First-principles data

- half-Heusler ZrCoSb [F-43m]: r²SCAN+D4 cell volume per atom 18.5 Å3/atom
- D023 Al<sub>3</sub>Zr [#139]: PET-OMat (a learned potential that was trained on PBE), at its own relaxed structure and not DFT's cell volume per atom 17.4 Å3/atom; vs measured: volume 17.26 Å³/atom (diffraction)
- β-MoMgO<sub>4</sub>: revPBE+D3 (remark: D3 may have made this false) cell volume per atom 13.5 Å3/atom; vs measured: volume 13.23 Å³/atom (293 K, diffraction)
- MnP-type PdGe: revPBE cell volume per atom 16.9 Å3/atom; vs measured: volume 15.75 Å³/atom (diffraction)
- Fe<sub>2</sub>B<sub>2</sub>O<sub>5</sub> [#2]: rev-vdW-DF2 cell volume per atom 9.7 Å3/atom
- MnGeO3 [Pbca]: AM05 cell volume per atom 12.2 Å3/atom; vs measured: volume 12.07 Å³/atom (diffraction)
- monoclinic NbInO<sub>4</sub>: r²SCAN+D3 cell volume per atom 12.0 Å3/atom; vs measured: volume 11.96 Å³/atom (diffraction)
- chalcopyrite MnGeAs<sub>2</sub>: BLYP cell volume per atom 25.1 Å3/atom